MACE-MPA-0 (machine-learned potential) predicts that tetragonal rhodium dioxide (RhO2) in #136 has a volume per atom of 11 Å3/atom.
PET-MAD-S 1.6+D3(BJ) (machine-learned potential) predicts that orthorhombic mercury thiogallate (HgGa2S4) in #40 has an isotropic aggregate VS of 2.005 km/s and an elastic-constant Debye temperature TD of 236.4 K.
MACE-MPA-0 (machine-learned potential) gives 3C-SiC in F-43m (+2% uniaxial strain along [001], other dimensions held) a ΔE vs. the undeformed cell of 4.440 meV/atom and a longitudinal stress in uniaxial tension (+) or compression (−) of 6.720 GPa.
PBE predicts that rhombohedral BiRuO3 in #161 has a near-Fermi-level density of states (DOS, window half-width ≈ 0.2 eV) of 0.695 states/eV per atom, a Voigt–Reuss–Hill shear modulus of 51.89 GPa, a modulus of elasticity (Hill average) of 138.7 GPa, an elastic stiffness coefficient c11 of 264.7 GPa, an elastic stiffness coefficient c12 of 186.5 GPa and an elastic stiffness coefficient c13 of 97.24 GPa.
PBEsol gives a freestanding sheet of gold(I) bromide (AuBr) (+2% equibiaxial in-plane strain) a softest optical mode frequency at q = 0 (negative if unstable) of 32.03 cm⁻¹.
HSE06@PBE gives monoclinic ordered GaP0.5As0.5 in #6 (+1.2% isotropic strain within the (010) plane) a calculated smallest direct gap of 1.845 eV. Experiment gives GaP0.5As0.5 (alloy, F-43m) a smallest direct gap of 2.04 eV (polycrystal, 1e+17 carriers per cm³, 300 K, electroreflectance).
PET-OMat-S (machine-learned potential) predicts that FeIr3Sn4 in R3 (remark: not the ground state) has a K0 of 154 GPa.
PBEsol predicts that orthorhombic Ta6ZrC7 in #71 has a near-Fermi-level density of states (DOS, window half-width ≈ 0.4 eV) of 0.304 states/eV per atom.
PBE gives WTeSO9 in P3m1 a density ρ of 5.534 g/cm3, an avg. NN distance rNN of 1.745 Å, a cell parameter a of 5.184 Å, a lattice constant c of 6.284 Å and a mean S-site bond distance (CN = 6) of 1.668 Å.
PBEsol gives ScInN2 in P4/mmm (-0.5% uniaxial strain along [100]) (remark: without LO-TO splitting) a highest phonon wavenumber at q = 0 (without LO–TO splitting) of 505 cm⁻¹.
PBE predicts that orthorhombic ordered Cs0.75Rb0.25Cl in #65 has a ΔEf of -1.9 eV/atom.
PBEsol predicts that HfZr2SiO8 in I-42m (on the lattice of HfZr2TiO8) has a mh* (harmonic average over directions) of 2.026 mₑ.
r2SCAN+rVV10 predicts that trigonal ordered In0.25Ga0.75S in #156 (+2% isotropic strain within the (0001) plane) has a volume per atom of 23 Å3/atom.
PBE gives hexagonal PbCdSSe in #186 (-2.25% [0001] uniaxial strain) (remark: without LO-TO splitting) a highest phonon wavenumber at q = 0 (without LO–TO splitting) of 210 cm⁻¹.
PBEsol predicts that rhombohedral Y2Sc2InN5 in #160 (+0.5% isotropic strain within the (0001) plane) has a cell parameter a of 3.331 Å, a lattice constant c of 39.92 Å, a density ρ of 5.878 g/cm3, an avg. NN distance rNN of 2.319 Å, a d_min(N–first shell) of 2.259 Å and a longest N–X distance (X = first-shell neighbor) of 2.405 Å.
PET-OMat-S (machine-learned potential) gives cubic W7Co in #229 an isotropic aggregate VP of 4.941 km/s, an isotropic aggregate VS of 2.611 km/s and an elastic-constant Debye temperature TD of 347.6 K.
PBE gives CaNiSi2O6 in C2/c (-2% uniaxial strain along [001]) a cell parameter a of 9.872 Å, a lattice parameter b of 9.037 Å, a lattice constant c of 5.191 Å, a density ρ of 3.730 g/cm3, an avg. NN distance rNN of 1.742 Å and a d_min(Si–first shell) of 1.607 Å. As measured, CaNiSi2O6 (C2/c) has a = 9.734, b = 8.891, c = 5.228 Å (single crystal, single-crystal X-ray diffraction, on the paper's own axes).
PBEsol gives monoclinic scandium aluminate (ScAlO3) in #8 (-2.4% [100] uniaxial strain) (remark: doubtful) an electron effective mass m* of 1.64 mₑ.
PBE gives orthorhombic RuCo7 in #38 a magnetic moment of 1.4 μ_B/atom.
r2SCAN gives trigonal ordered SnS0.5Se1.5 in #164 (P-3m1 ordering, 12% unlike pairs) (remark: doubtful: it includes the strain energy of another functional's geometry) an energy relative to the P3m1 ordering of 0.137 meV/atom.
PBEsol0 predicts that orthorhombic YSc2Ga2N5 in #44 has a calculated smallest direct gap of 2.718 eV.
r2SCAN gives orthorhombic Sr4ZrTi3O12 in #47 a calculated bandgap energy of 2.5 eV.
MACE-MPA-0 (machine-learned potential) predicts that orthorhombic TlGaPAs in #25 (+1.5% isotropic strain within the (001) plane) (remark: without LO-TO splitting) has a highest phonon wavenumber at q = 0 (without LO–TO splitting) of 275 cm⁻¹.
vdW-DF-C09 predicts that marcasite-type ruthenium diantimonide (-1.2% isotropic strain within the (001) plane) has a ΔE vs. the undeformed cell of 6.634 meV/atom and a half-trace of the in-plane stress tensor (compression negative) of -4.149 GPa.
LAK gives orthorhombic ordered Sn0.5Ge0.5 in #44 (+1.2% [010] uniaxial strain) a near-Fermi-level density of states (DOS, window half-width ≈ 0.2 eV) of 0.031 states/eV per atom.
PBEsol predicts that vacancy-ordered double perovskite cesium hexachlorostannate (-1% isotropic strain within the (001) plane) has a ΔE vs. the undeformed cell of 0.392 meV/atom and a half-trace of the in-plane stress tensor (compression negative) of -0.210 GPa.
EAM (force field) gives hcp copper (at a pressure of 6 GPa) a softest optical mode frequency at q = 0 (negative if unstable) of 106.5 cm⁻¹.
LDA gives trigonal HfZrMoN3 in #156 a cell parameter a of 3.030 Å, a lattice constant c of 16.21 Å, a density ρ of 10.50 g/cm3, an avg. NN distance rNN of 2.180 Å, a d_min(Zr–first shell) of 2.219 Å and a longest Zr–X distance (X = first-shell neighbor) of 2.299 Å.
PBEsol gives Mg3ZnTe4 in Cmmm a calculated bandgap energy of 0.2 eV.
PET-OMat-S (machine-learned potential) gives rhombohedral B3AlP2As2 in #160 a softest optical mode frequency at q = 0 (negative if unstable) of 73.02 cm⁻¹.
PBE gives Ta2CuAl5 in P4/mmm a calculated bandgap energy of 0.0 eV.
PET-MAD-S 1.6 (machine-learned potential) predicts that rhombohedral indium fluoride (InF3) in #167 (at a pressure of 15 GPa) has a volume per atom of 12 Å3/atom. When InF3 (R-3c) at ambient pressure is measured, the volume is 15.19 Å³/atom (diffraction).